DFT (LDA) predicts that Al₂NP (P3m1) (3 GPa) has an average volume per atom of 14 Å3/atom. DFT (PBEsol) gives fluorite-type AuGa₂ an average volume per atom of 19 Å3/atom. When AuGa2 (Fm-3m) is measured, the volume is 18.57 Å³/atom (diffraction). r2SCAN+rVV10 gives ZnSe (P4/nmm) an average volume per atom of 22 Å3/atom. In experiments on ZnSe (F-43m), the volume is 22.55 Å³/atom (diffraction). DFT (PBEsol) predicts that ZrTi₃Mo₄Si₈ (C2) (-1.5% [100] uniaxial strain) has an average volume per atom of 15 Å3/atom. PET-MAD-S 1.6 (machine-learned potential) predicts that Ni₂GaBi (Pmc2₁) (-2.4% [001] uniaxial strain) has an average volume per atom of 16 Å3/atom. DFT (PBE) gives rhombohedral elemental antimony (R3̄m) (+1% equibiaxial strain in (0001)) an average volume per atom of 32 Å3/atom. Experiment gives unstrained Sb (R-3m) a volume of 29.99 Å³/atom (78 K, diffraction). DFT (LDA) predicts that Ba₂IrO₄ (I4/mmm) has an average volume per atom of 15 Å3/atom. DFT (PBEsol) gives Pd₃Sn₂Bi₂ (Cm) (9 GPa) an average volume per atom of 20 Å3/atom. DFT (r2SCAN) predicts that Ba2ZrSnO6 (P4/mmm) (at 8 GPa, started as P4/mmm) has an average volume per atom of 14 Å3/atom. DFT (PBEsol) gives Ta₂Nb₂CN₃ (I4/mmm) an average volume per atom of 11 Å3/atom. DFT (PBEsol) predicts that SnHgSeTe (Pmm2) has an average volume per atom of 27 Å3/atom. SevenNet-l3i5 (machine-learned potential) gives Na₃Bi₂ (C2/c) (-2.4% [100] uniaxial strain) an average volume per atom of 32 Å3/atom. DFT (PBEsol) predicts that HfSiS (P4/nmm) (6 GPa) has an average volume per atom of 16 Å3/atom. Experimentally, HfSiS (P4/nmm) at ambient pressure has a volume of 16.52 Å³/atom (diffraction). DFT (PBEsol) predicts that Pd2GeSi (Pmc21) has an average volume per atom of 15 Å3/atom. DFT (LDA) predicts that In8P3As5 (Amm2) has an average volume per atom of 27 Å3/atom. DFT (PBE) predicts that cubic PbTiO3 (Pm-3m) has an average volume per atom of 13 Å3/atom. Measurements on PbTiO3 (P4mm) find a volume of 12.66 Å³/atom (90 K, diffraction). GFN1-xTB (tight binding) predicts that ordered Ge₀.₃Si₀.₇ (Cm) (+2.4% [100] uniaxial strain) has an average volume per atom of 23 Å3/atom. PET-OMat-S (machine-learned potential) predicts that NbO2 (I41/a) (-2.4% uniaxial strain along [001]) has an average volume per atom of 12 Å3/atom. DFT (PBEsol) gives Li₂CoMn₃O₈ (R3m) an average volume per atom of 9 Å3/atom. SevenNet-l3i5 (machine-learned potential) gives B2 lithium fluoride (6 GPa) an average volume per atom of 8 Å3/atom. Experiment gives LiF (Fm-3m) at ambient pressure a volume of 8.17 Å³/atom (diffraction). DFT (PBE) gives Ga₂NSb (P3m1) an average volume per atom of 20 Å3/atom. DFT (r2SCAN) predicts that InGaSe₃ (C2/m) has an average volume per atom of 25 Å3/atom. DFT (PBEsol) gives ZrTiSiGe (Pmm2) an average volume per atom of 17 Å3/atom. DFT (PBE) gives PdNi₃ (R3̄m) (collinear AFM, moments changing sign from one (112̄0) plane to the next) an average volume per atom of 12 Å3/atom.